Computed values

When CdSrSb (C2/m, monoclinic) is calculated with r2SCAN+rVV10, the shear modulus is 17 GPa and the Young's modulus is 44 GPa.
We ran DFT-r2SCAN on the (0001) surface of Sc4In2O9 (P-3c1) and found that its surface energy is 1.54 J/m².
We ran DFT-r2SCAN on interstitial Be in Zr4AlC2 (Cmcm) and found that its binding energy of one added Be atom is -1.30 eV, its volume that one added Be atom takes up is 6.3 Å³ and its change of the cell's net moment with one Be atom added is 0.00 μB.
We ran DFT-HSE06 on InTiZrN (P6$_{3}$mc, hexagonal) and found that its density is 7.09 g/cm³ and its energy above competing phases is 31 meV/atom.
We ran DFT-r2SCAN on Zr$_{4}$YN$_{4}$ (C2/m, monoclinic) and found that its shear modulus is 119 GPa and its Young's modulus is 297 GPa.
When PrB$_{2}$O$_{4}$Cl (P$\bar{1}$, triclinic) is calculated with an optimally tuned hybrid (PBE-based) (remark: 4f levels left out), the calculated excess of the least direct gap over the band gap, by the optimally tuned hybrid is 0.01 eV, the tuned share of exact exchange at short range is 44.4 % and the spread of the Wannier function that it's tuned on is 1.45 Å².
When Bi$_{2}$Sc$_{3}$Te (P6$_{3}$/mmc, hexagonal) is calculated with DFT-r2SCAN, the mean surface energy of the equilibrium shape is 0.70 J/m², the share of the equilibrium shape on its main form of face is 52 %, the flatness of the equilibrium shape is 1, the elongation of the equilibrium shape is 1.28, the sphericity of the equilibrium shape is 0.93 and the formation energy of a 5 nm particle is -0.863 eV per atom.
We ran DFT-r2SCAN on the (1 3 2) surface of PtNb$_{8}$Ta$_{7}$C$_{16}$ (P$\bar{1}$, triclinic) and found that its surface energy is 1.48 J/m².
We ran r2SCAN+U on the (01$\bar{1}$2) surface of V$_{2}$Al$_{4}$O$_{9}$ (P$\bar{3}$c1, trigonal) (remark: with the H2O split) and found that its adsorption energy of H2O on a metal or metalloid ion is -1.58 eV and its adsorption energy of H2O on a metal or metalloid ion less that of NH3 is -0.10 eV.
When the (01-12) surface of delafossite CuFeO2 (R-3m) is calculated with r2SCAN+U, the ionization energy is 5.40 eV.
We ran DFT-r2SCAN on the (111) surface of FeMo17N36 (Cm) and found that its surface energy is 2.21 J/m².
When GdHI$_{2}$ (P6$_{3}$/mmc, hexagonal) is calculated with r2SCAN+rVV10, the density is 6.33 g/cm³, the energy above competing phases is -93 meV/atom and the cohesive energy is 3.77 eV/atom.
When Sc$_{3}$Sb$_{2}$Se (Immm, orthorhombic) is calculated with r2SCAN+rVV10, the volume is 23.5 Å³ per atom.
When the (1 1 $\bar{3}$) surface of GaMnNd$_{2}$O$_{6}$ (P2$_{1}$/c, monoclinic) is calculated with DFT-r2SCAN, the surface energy is 1.14 J/m².
When NdH2Br (R-3m, rhombohedral) is calculated with DFT-HSE06 (remark: 4f levels left out), the calculated band gap is 2.49 eV.
We ran r2SCAN with the RPA's correction on $\mathrm{V_{N}}^{×}$ in Sc$_{6}$N$_{5}$ (C2/m, monoclinic) and found that its energy of a vacancy of N with the RPA's correction is 4.53 eV.
When Sc$_{6}$Te$_{2}$S$_{3}$ (C2/m, monoclinic) is calculated with DFT-r2SCAN, the formation energy is -1.56 eV per atom.
We ran DFT-r2SCAN on the (0 1 0) surface of AlZr$_{3}$O (Cmcm, orthorhombic) (remark: on (010), next to Zr) and found that its barrier to splitting adsorbed H2 in r2SCAN is 0.07 eV, its transition-state energy for splitting H2 in r2SCAN is -0.35 eV and its energy of H2's fragments side by side in r2SCAN is -1.99 eV.
When CdCN2 (R-3m) is measured, the volume is 13.10 Å³/atom (diffraction). We ran r2SCAN+rVV10 on cadmium cyanamide (CdCN$_{2}$) (R$\bar{3}$m, rhombohedral) and found that its volume is 13.0 Å³ per atom.
When the (10$\bar{1}$2) surface of MAX-phase V$_{2}$GeC is calculated with DFT-r2SCAN, the surface energy is 2.11 J/m².
When farringtonite (magnesium phosphate) is calculated with NEVPT2, the energy of Ni²⁺'s ³T2 band is 0.868 eV, the energy of Ni²⁺'s ³T1(F) band is 1.51 eV and the energy of Ni²⁺'s ³T1(P) band is 3.17 eV.
When L21 InZrAu$_{2}$ (compare: mixture) is calculated with PBEsol against the same mixture relaxed again, the energy in PBEsol above the mixture of its competing phases is 10 meV per atom.
We ran DFT-r2SCAN on Sn$_{2}$CuCoSc$_{2}$ (P3m1, trigonal) and found that its volume is 18.9 Å³ per atom.
We ran DFT-r2SCAN on the (1 1 0) surface of LiSi$_{2}$N$_{3}$ (Cmc2$_{1}$, orthorhombic) and found that its ionization energy is 5.68 eV.